Simulation summary

Experimentally, MgSiN2 (Pna21) has a smallest direct gap of 6.35 eV (film, optical transmittance). TPSS gives orthorhombic magnesium silicon nitride (Pna2_1, No. 33) (biaxial ε_∥ = +1%, (010) plane) a calculated direct band gap of 4.275 eV.
GGA-PBEsol predicts that ordered LiFeP0.5As0.5 (P4mm, No. 99) (NSP calculation) has an electronic density of states near the Fermi level (within about 0.4 eV) of 0.557 states/eV per atom.
GGA-PBEsol predicts that ordered OsGe0.25Si0.75 (R3, No. 146) has an average volume per atom of 14 A^3/atom.
PBE+U gives ZrHf2GeO8 (P2, No. 3) an electron band mass of 1.04 m₀.
GGA-PBEsol gives ZnBe2H6 (C222, No. 21) (remark: doubtful) an electron band mass of 0.49 m₀.
WC predicts that rock-salt ScS (Fm-3m) (+1% biaxial strain in the (001) plane) has an electronic density of states near the Fermi level (within about 0.2 eV) of 0.520 states/eV per atom, a mean magnitude of the group velocity on the Fermi surface of 7.354 10⁵ m/s, an elastic strain energy of 3.127 meV/atom and a mean in-plane stress σ_∥ (positive = tensile) of 2.687 GPa.
r²SCAN predicts that NiPtCo2Ge8 (C2/m, No. 12) ((001) biaxial strain, ε_∥ = +1.6%, ε_⊥ = 0) has a mean distance to the closest neighbouring atom of 2.457 Å, a shortest Pt–X distance (X in the first shell) of 2.583 Å and a longest Pt bond length in the first coordination shell of 2.643 Å.
GGA-PBE gives ordered Mg0.25Zn0.75O (P3m1, No. 156) (uniaxially strained by -2% along [0001]) an average transverse strain of 0.630 %.
HSE06 predicts that ordered Sn0.5Ge0.5O (Pmn2_1, No. 31) has a calculated direct band gap of 2.756 eV.
GGA-PBEsol predicts that an isolated sheet of HfSeO (remark: doubtful) has an E_vac − E_CBM of 2.6 eV.
In experiments on GaP0.5As0.5 (alloy, F-43m), the smallest direct gap is 2.04 eV (polycrystal, 1e+17 carriers per cm³, 300 K, electroreflectance). HSE06@PBE predicts that ordered GaP0.5As0.5 (Pmn2_1, No. 31) has a calculated direct band gap of 1.894 eV.
GGA-PBE predicts that scandium aluminate (ScAlO3) (C2/m, No. 12) (biaxial ε_∥ = +1.6%, (001) plane) has a calculated direct band gap of 4.391 eV.